DFT results

## CdCl2-type NiCl₂, based on the r2SCAN crystal structure
DFT-HSE06 results
remark: on the structure from r²SCAN
clamped-ion dielectric permittivity ε(∞): 3.42

## cubic BaF₂
HSEsol results
clamped-ion dielectric permittivity ε(∞): 2.25
experiment: electronic permittivity 2.16

## ZnTe
BLYP results
clamped-ion dielectric permittivity ε(∞): 9.67
experiment: electronic permittivity 7.28 (sphalerite)

## BiSbTeSe₂ (R3m, No. 160)
revPBE results
remark: it relaxed far from the starting structure
clamped-ion dielectric permittivity ε(∞): 13.0
experiment: BiSbTeSe2 (alloy, R-3m): electronic permittivity 35 (in the basal plane, infrared reflectance and interference fringes)

## BN (F4̄3m, No. 216), based on the r²SCAN-rVV10 crystal structure
DFT-r2SCAN results
clamped-ion dielectric permittivity ε(∞): 4.45
experiment: electronic permittivity 4.5 (zincblende)

## Ba₃ZnSb₂O₉ (P6₃/mmc, No. 194)
BLYP results
clamped-ion dielectric permittivity ε(∞): 4.33

## LiMgPO₄ (Pnma, No. 62)
DFT-PBEsol results
clamped-ion dielectric permittivity ε(∞): 2.73

## orthorhombic perovskite TbFeO₃
DFT-HSE06 results
clamped-ion dielectric permittivity ε(∞): 5.00
experiment: electronic permittivity 4.82 (orthorhombic perovskite, single crystal, along a, 300 K, infrared reflectivity fit)

## Sr2YNbO6 (P21/c)
DFT-PBEsol results
clamped-ion dielectric permittivity ε(∞): 4.65

## hexagonal perovskite Ba₅Ta₄O₁₅
r²SCAN+D3 results
clamped-ion dielectric permittivity ε(∞): 4.41

## orthorhombic HoFeO₃, geometry optimized at the r²SCAN-D4 level
DFT-HSE06 results
remark: on the structure from r²SCAN+D4
clamped-ion dielectric permittivity ε(∞): 4.97

## anglesite (PbSO₄), geometry optimized at the r²SCAN-D4 level
DFT-r2SCAN results
clamped-ion dielectric permittivity ε(∞): 3.55

## CsCl-type TlCl, based on the r²SCAN-rVV10 crystal structure
DFT-r2SCAN results
clamped-ion dielectric permittivity ε(∞): 5.11
experiment: electronic permittivity 5.1 (CsCl type, infrared reflectivity oscillator fit)

## wurtzite BeO (P63mc), on the r2SCAN structure
r²SCAN with independent particles and HSE06's gap results
clamped-ion dielectric permittivity ε(∞): 2.81
experiment: electronic permittivity 2.93 (infrared Lorentz oscillator parameter)

## SrGa₂S₄ (Fddd, No. 70)
PBE0 results
clamped-ion dielectric permittivity ε(∞): 4.64

## langasite-type Sr₃Ga₃TaSi₂O₁₄
revPBE results
clamped-ion dielectric permittivity ε(∞): 3.40

## green phase BaTm₂CuO₅
DFT-PBE results
clamped-ion dielectric permittivity ε(∞): 6.40

## cubic BaZrO3 (Pm-3m), on the r2SCAN+D4 structure
DFT-r2SCAN results
clamped-ion dielectric permittivity ε(∞): 4.48
experiment: electronic permittivity 4

## KCl
DFT (LDA) results
clamped-ion dielectric permittivity ε(∞): 2.51
experiment: electronic permittivity 2.2 (rock salt)

## EuF₂ (Fm3̄m, No. 225)
B3LYP results
clamped-ion dielectric permittivity ε(∞): 2.40
experiment: electronic permittivity 2.42 (fluorite, 80 K)

## cubic perovskite LiBaF₃
r²SCANh results
clamped-ion dielectric permittivity ε(∞): 2.45

## rhombohedral KIO₃
DFT-HSE06 results
clamped-ion dielectric permittivity ε(∞): 3.03

## 2H-SnS₂ (P3̄m1, No. 164), based on the r²SCAN-rVV10 crystal structure
r²SCAN with spin-orbit coupling, by independent particles and with the shift to HSE06's gap results
clamped-ion dielectric permittivity ε(∞): 6.95
experiment: electronic permittivity 7.6 (in the basal plane)

## spinel Na₂WO₄
DFT-r2SCAN results
clamped-ion dielectric permittivity ε(∞): 2.72